With PBE+D3(BJ), we obtain for trigonal TiVS4 in P-3m1 (on the lattice of HfVS4) a mean distance to the nearest neighbour of 2.415 Å and a mean distance from the Ti site to its 6 nearest neighbours of 2.430 Å.
With PBE, we obtain for rhombohedral Li2HfMoO6 in R3 (-0.5% uniaxial strain along [0001]) a calculated smallest direct gap of 2.587 eV.
With PET-MAD-S 1.6 (machine-learned potential), we obtain for tetragonal KCuPbN2 in P-4m2 a lowest optical phonon at the zone centre (negative if imaginary) of -30.15 cm⁻¹.
With PBEsol, we obtain for tetragonal LuNbO4 in P-4m2 (remark: without LO-TO splitting) a top optical phonon of 643 cm⁻¹.
With r²SCAN, we obtain for orthorhombic HfZr2TiN4 in Pmm2 (+3% biaxial strain in the (001) plane) a volume of 11.8 Å³ per atom.
Calculations on tetragonal YPaO4 in I4_1/amd (+3% biaxial strain in the (001) plane) with r²SCAN yield a volume of 13.4 Å³ per atom.
Calculations on orthorhombic Na3LiZn2S4 in Imm2 (+2.4% uniaxial strain along [100]) with PBE yield a calculated band gap of 1.59 eV.
Calculations on trigonal CoPt3Ni2Si3 in P3m1 with MACE-MPA-0 (machine-learned potential) yield an elastic constant C44 of 5.85 GPa and a Poisson's ratio (Hill average) of 0.444.
Calculations on tetragonal SnZr2NbO8 in P-4m2 with LAK (remark: doubtful) yield a density of states within about 0.4 eV of the Fermi level of 0.249 states/eV per atom.
Experiment gives unstrained Ni3S4 (Fd-3m) a volume of 15.10 Å³/atom (diffraction). With PET-OMat-S (machine-learned potential), we obtain for cubic Ni3S4 in Fd-3m (+3% uniaxial strain along [111]) a volume of 15.1 Å³ per atom.
In the lab, GaP (cubic, F-43m) at ambient pressure shows a static permittivity of 11.1. With PBE, we obtain for zinc-blende GaP in F-43m (at 4 GPa) a static permittivity of 12.3.
Calculations on WAg in Pm-3m (at 8 GPa) with EAM (force field) yield a volume of 16.0 Å³ per atom.
Measurements on unstrained SiC (phase not stated) find an electron mass of 0.6 m_e (mean value). With PBE, we obtain for 21R-SiC (-1.6% biaxial strain in the (0001) plane) a mean electron mass of 0.51 electron masses.
Calculations on trigonal In2PAs in P3m1 (P3m1 order with 25% unlike pairs) with PBEsol yield a lattice constant a of 4.222 Å, a lattice constant c of 13.87 Å, a density of 5.204 g/cm³ and a mean distance to the nearest neighbour of 2.577 Å.
In experiments on YAlO3 (perovskite, Pnma), the formation enthalpy is -1813.4 kJ/mol (298 K). With PBE, we obtain for cubic perovskite YAlO3 in Pm-3m an energy of formation of -3.20 eV per atom.
Calculations on hexagonal VWN2 in P-6m2 with PBE yield a calculated band gap of 0.00 eV.